{"compound": "HgV2O6", "space_group": "I4_1", "method": "GGA-PBE", "volume [Å³/atom]": 56.6, "experimental value": "HgV2O6 (Pbca): volume 11.69 Å³/atom (293 K, diffraction)"}
{"compound": "CaRu2GeSi", "space_group": "P4/nmm", "method": "r2SCAN meta-GGA", "volume [Å³/atom]": 17.4}
{"compound": "TiOSe", "space_group": "Pmmn", "method": "r²SCAN+rVV10", "volume [Å³/atom]": 17.2}
{"compound": "Lu2Po3", "space_group": "R-3m", "method": "HSE06+D3", "volume [Å³/atom]": 33.2}
{"compound": "Ga5As3Te3", "space_group": "Cm", "method": "GGA-PBE", "volume [Å³/atom]": 27.4}
{"compound": "Rb2NaGdCl6", "space_group": "P21/c", "method": "r²SCAN+rVV10", "volume [Å³/atom]": 29.2}
{"compound": "Cs2MgSn", "space_group": "Cmcm", "method": "r2SCAN meta-GGA", "volume [Å³/atom]": 45.1}
{"compound": "Ca2ScIrO6", "space_group": "C2/m", "method": "r2SCAN meta-GGA", "volume [Å³/atom]": 12.0}
{"compound": "ThC6", "space_group": "R-3m", "method": "r2SCAN meta-GGA", "volume [Å³/atom]": 10.9}
{"compound": "La3RuI3", "space_group": "P21/m", "method": "r²SCAN+rVV10", "volume [Å³/atom]": 36.4, "experimental value": "volume 36.19 Å³/atom (293 K, diffraction)"}
{"compound": "Ti5W4Os3Cu6", "space_group": "P4mm", "method": "GGA-PBE", "volume [Å³/atom]": 14.4}
{"compound": "cubic BaPbO3", "space_group": "Pm-3m", "method": "GGA-PBE", "volume [Å³/atom]": 16.5, "experimental value": "BaPbO3 (C2/m): volume 15.47 Å³/atom (diffraction)"}